Within DFT (PBE), Pd at the Pt position (Pd(Pt)) (site 3 of 4) in NbMoPt4Si6 [No. 6] (site fraction 1/8) (remark: doubtful: it includes the strain energy of another functional's geometry) is found to have a substitutional energy of 0.4 eV.

Within DFT (PBE), AgCu3O2 [No. 166] (remark: without LO-TO splitting) is found to have a highest-frequency Γ mode without LO–TO splitting of 608 cm-1.

Within DFT (PBEsol), ordered InP0.5Sb0.5 [No. 166] is found to have a mean atomic volume of 24 A^3/atom.

SrCu2N2 [P2/m] was studied in DFT (r2SCAN), where its DOS within ~0.2 eV of E_F equals 0.628 states/eV per atom, its shear modulus (VRH average) equals 50.87 GPa and its Young's modulus (Voigt–Reuss–Hill average) equals 126.8 GPa.

Neutral C at an interstitial site (C(i)) in LiCoAs [No. 129] (periodic cell with 24 atoms) was studied in DFT (PBEsol), where its DOS within ~0.4 eV of E_F equals 0.586 states/eV per atom, its spin polarization near E_F equals 3.41 %, its total magnetization of the cell equals 0.650 μ_B and its largest local magnetic moment (spin contribution) equals 0.121 μ_B.

Within DFT (PBE), YScNb2O8 [P2] is found to have a calculated energy gap of 3.6 eV.

Within DFT (LDA), Bi6Te5Se [No. 156] (remark: doubtful: the gap is so narrow that the bands may be crossed or inverted) is found to have a calculated energy gap of 0.1 eV.

The (110) surface of Cs3CoF6 [Fm-3m] (10.2 Å film) was studied in DFT (PBE) (remark: not the ground state; doubtful: the cells may differ in a second way, such as a distortion that only some of them made, so their differences needn't come from the stated change), where its mean nearest-neighbour distance equals 2.251 angstrom and its separation of the closest pair of atoms equals 1.881 angstrom.

EuO [Fm-3m] was studied in DFT (r2SCAN), where its largest local magnetic moment (spin contribution) equals 6.656 μ_B. In experiments on it, the ordered moment is 6.9 μB (rock salt, for Eu).

The (110) surface of Ca4ZnO5 [I4/m] (21.1 Å film) was studied in DFT (PBE), where its calculated smallest direct gap equals 2.330 eV.

Within rev-vdW-DF2, In2AlSb3 [No. 119] (remark: doubtful: the gap is so narrow that the bands may be crossed or inverted) is found to have a calculated energy gap of 0.0 eV.

Within DFT (PBE), the hexagonal gadolinium chloride(0001) surface (4.1 Å slab) is found to have a mean nearest-neighbour distance of 2.739 angstrom, a film thickness t from the outermost nuclear positions of 2.994 angstrom and a separation of the closest pair of atoms of 2.739 angstrom.

I-gold(I) bromide was studied in PBE+D3(BJ), where its lattice parameter along the a axis equals 7.026 angstrom and its cell length c equals 9.071 angstrom. In the lab, it shows a = 6.94, c = 9.252 Å (diffraction).

Within DFT (PBE), Al substituting for Hf (site 2 of 2) in SnHf2SiO8 [Pmmm] (1 in 6) (remark: doubtful: the moment doesn't fit the electron count, so bands are partly filled on this k-mesh) is found to have a total magnetization of the cell of 0.861 μ_B and a largest local magnetic moment (spin contribution) of 0.064 μ_B.

A neutral O vacancy (site 3 of 6) in TaNb2BiO10 [Amm2] (28-atom cell, from the pure elements) was studied in DFT (PBEsol) (remark: doubtful: it includes the strain energy of another functional's geometry), where its formation enthalpy equals -0.7 eV.

Within r2SCAN+D3(BJ), S at the N position (S(N)) (site 1 of 4) in Pb3Si3N8 [No. 5] (12.5% S doping) is found to have a DOS within ~0.4 eV of E_F of 0.182 states/eV per atom.

the wolframite-type magnesium tungstate(001) surface [No. 13] (5.0 Å slab) was studied in DFT (PBEsol), where its E_vac − E_CBM equals 3.3 eV.

Within r2SCAN+rVV10, Sn substituting for P in BaCd2P2 [P-3m1] (1 in 12) is found to have a substitutional energy of 1.9 eV.

Bi at the S position (Bi(S)) (site 2 of 2) in Mo2S2SeTe [No. 156] (site fraction 1/8) was studied in vdW-DF-C09 (remark: doubtful: it includes the strain energy of another functional's geometry), where its substitutional energy equals 2.5 eV.

Within DFT (PBEsol), In3Al2As4Sb [P1] is found to have a mean atomic volume of 27 A^3/atom.

Ga at the Si position (Ga(Si)) (site 1 of 11) in SnSi11 [No. 8] (9.09% Ga doping) was studied in DFT (r2SCAN), where its calculated highest occupied to lowest unoccupied eigenvalue gap equals 0.000 eV.

Within PET-OMat-S (machine-learned potential), PtNiGeSi [No. 11] is found to have a B_0 of 146 GPa.

Within PBE+D3, the rock salt potassium chloride(001) surface (12.5 Å slab) (remark: doubtful: it includes the strain energy of another functional's geometry) is found to have a surface energy of 0.2 J/m². As measured, it has a surface energy of 0.11 J/m² (single crystal, (001) face, 298 K, in air, cleavage).

As at the Se position (As(Se)) (site 4 of 4) in NbWS2Se2 [No. 6] (12.5% As doping) was studied in PBE+D3(BJ), where its DOS within ~0.4 eV of E_F equals 0.485 states/eV per atom.